| crystal | space group | case | functional | remark | result | experimental value |
|---|---|---|---|---|---|---|
| Mn$_2$Rh$_6$B | Fm$\bar{3}$m, No. 225 | - | r²SCAN | - | a 7.838 angstrom | - |
| Y4ScAlO9 | P21/c | - | AM05 | doubtful: it includes the strain energy of another functional's geometry | excess enthalpy over a mechanical mixture of P21/c Y$_4$Al$_2$O$_9$ and P21/c Y$_4$Sc$_2$O$_9$ 16.91 meV per atom | - |
| FrMnF$_3$ | Pm$\bar{3}$m, No. 221 | Cr$_{Mn}$ center, 1 of 6 replaced | RS-DDH | - | computed maximum bandgap in the neighbourhood of the Fermi energy 5.750 eV; computed electronic gap between occupied and empty levels 5.750 eV; total spin moment m$_s$ of the cell 1 Bohr magnetons; highest spin moment of any atom 4.440 Bohr magnetons | - |
| ordered Ba$_{0.5}$Sr$_{0.5}$ | P$\bar{3}$m1, No. 164 | (10$\bar{1}$0) surface, 3.7 Å thick layer | GGA-PBEsol | - | E$_{surf}$ 0.4 J/m2 | - |
| VMo$_4$Si$_3$ | I4/mcm, No. 140 | (101) surface, 4.3 Å thick layer | r²SCAN | - | electronic density of states near the Fermi level (within about 0.2 eV) 0.597 states/eV per atom | - |
| KLiZnO$_2$ | C2/m, No. 12 | (110) surface, 9.4 Å thick layer | OFR2 | - | ionisation energy 3.5 eV | - |
| SrCaAu2Zn2 | P-3m1 | (11-20) surface, 4.5 Å film | r²SCAN | - | E$_{surf}$ 0.8 J/m2 | - |
| TaSe$_2$ (tantalum diselenide) | R$\bar{3}$m, No. 166 | 2D form, N = 2 layers | HSE06+D3(BJ) | - | workfunction 4.7 eV | TaSe2 (P63/mmc): work function 5.5 eV (film, 4 layers, in-situ ultraviolet photoemission) |
| Mn$_2$CoAl$_2$B$_2$ | Cmmm, No. 65 | (100) surface, 5.7 Å thick layer | HSE | - | total magnetic moment per atom 1.0 Bohr magnetons per atom | - |
| CoAu$_8$ | I4/mmm, No. 139 | (100) surface, 8.7 Å thick layer | r²SCAN | not the ground state | mean nearest-neighbour distance 2.776 angstrom; vertical distance between the film's topmost and bottommost nuclei 7.190 angstrom; minimum atomic pair distance r$_{min}$ 2.714 angstrom | - |
| Sr$_2$Zn$_5$Sn$_3$ | P4mm, No. 99 | V$_{Sn}$[0] center (site 2 of 3), 30-atom supercell, elemental reference states | HSE | doubtful: it includes the strain energy of another functional's geometry | ΔE$_f$ 1.0 eV | - |
| Cs2SnCl6 | P-3m1 | (10-10) surface, 12.5 Å film | vdW-DF2 | doubtful: it includes the strain energy of another functional's geometry | E$_{surf}$ 0.2 J/m2 | - |
| La5GaSe4 | I4/m | (100) surface, 4.8 Å film | HSE | - | workfunction 2.6 eV | - |
| Pt$_2$PdAl | Fmmm, No. 69 | Al$_{Pt}$[0] center (12-fold site), supercell of 32 atoms | GGA-PBEsol | - | electronic density of states near the Fermi level (within about 0.4 eV) 0.479 states/eV per atom | - |
| InAl$_6$Sb$_7$ | R3m, No. 160 | V$_{Sb}$[0] center (site 6 of 7), supercell of 42 atoms | HSE | - | computed electronic gap between occupied and empty levels 0.000 eV | - |
| Sc$_4$SbTe$_3$ | Cmmm, No. 65 | - | GGA-PBEsol | - | electronic density of states near the Fermi level (within about 0.4 eV) 0.631 states/eV per atom | - |
| CaZnAl | Imm2, No. 44 | (100) surface, 4.5 Å thick layer | BLYP | doubtful: it includes the strain energy of another functional's geometry | E$_{surf}$ 0.8 J/m2 | - |
| Sc3GeN2 | P63/mmc | C substituting for N, 1 in 12 | MACE-MPA-0 (machine-learned potential) | - | substitution energy E$_{sub}$ 2.5 eV | - |
| BeV$_2$O$_6$ | C2, No. 5 | neutral native vanadium interstitial, 36-atom supercell, elemental reference states | HSE | - | ΔE$_f$ -4.7 eV | - |
| WNi$_3$ | P6$_3$/mmc, No. 194 | (10$\bar{1}$0) surface, 8.7 Å thick layer | MS-B86bl | - | electronic density of states near the Fermi level (within about 0.2 eV) 0.734 states/eV per atom | - |
| ordered In$_{0.2}$Al$_{0.8}$As$_{0.6}$Sb$_{0.4}$ | Imm2, No. 44 | - | GGA-PBEsol | - | directional harmonic mean hole mass ⟨1/m$_h$*⟩⁻¹ 0.167 m_0; G$_H$ 31.59 GPa; polycrystalline Young's modulus (Hill) 80.75 GPa; Poisson's ratio from the Hill-averaged bulk and shear moduli 0.278; theoretical Vickers hardness (H$_v$, empirical model) 4.771 GPa | - |
| CuAuO$_2$ | I4$_1$22, No. 98 | Sn$_{Au}$ center, 1 of 8 replaced | r²SCAN | - | electronic density of states near the Fermi level (within about 0.4 eV) 0.467 states/eV per atom | - |
| CsCl-type RhIn | Pm$\bar{3}$m, No. 221 | Mn$_{Rh}$ center, 1 of 16 replaced | vdW-DF | - | electronic density of states near the Fermi level (within about 0.4 eV) 0.476 states/eV per atom | - |
| Ga$_4$Al$_3$As$_7$ | Imm2, No. 44 | Al$_{Ga}$[0] center (site 1 of 4), supercell of 28 atoms | HSE | - | computed maximum bandgap in the neighbourhood of the Fermi energy 1.943 eV; computed electronic gap between occupied and empty levels 1.943 eV | - |
| Mg$_2$FeGa$_3$ | P6$_3$/mmc, No. 194 | (10$\bar{1}$0) surface, 9.0 Å thick layer | DFT-LDA | doubtful: it includes the strain energy of another functional's geometry | E$_{surf}$ 1.0 J/m2 | - |
| (112̄0) Nb₂WCN₂ surface | P6̄m2 | 7.3 Å thick film | HSE | doubtful: it includes the strain energy of another functional's geometry | E$_{surf}$ 3.1 J/m2 | - |
| TiCoGe | P31m, No. 157 | Bi$_{Co}$ center, 1 of 9 replaced | r²SCAN | doubtful: the cells may be in different spin or electronic states, so their differences needn't come from the stated change | substitution energy E$_{sub}$ 3.4 eV | - |
| L12 trinickel aluminide | - | (311) surface, 4.2 Å thick layer | HSEsol | - | total magnetic moment per atom 0.5 Bohr magnetons per atom | - |
| K$_2$PtSb$_2$ | Cmcm, No. 63 | (100) surface, 10.3 Å thick layer | PET-OMat-S (machine-learned potential) | - | E$_{surf}$ 0.2 J/m2 | - |
| ordered Cs$_{1.5}$Rb$_{0.5}$AgBi | Pm, No. 6 | K$_{Cs}$ center (site 1 of 3), x_K = 16.7% | HSE | - | a 7.207 angstrom; unit-cell parameter b 6.899 angstrom; c lattice constant 7.234 angstrom; mean dopant-site bond length (CN = 15) 4.194 angstrom; relative change in mean atomic volume -2.285 % | - |
| Ti$_4$MoCo$_3$ | P4/mmm, No. 123 | (110) surface, 10.7 Å thick layer | r²SCAN | - | workfunction 4.2 eV | - |
| PdSnSe$_4$ | - | V$_{Sn}$[0] center in a sheet, 36-atom supercell, elemental reference states | r²SCAN | - | ΔE$_f$ 3.9 eV | - |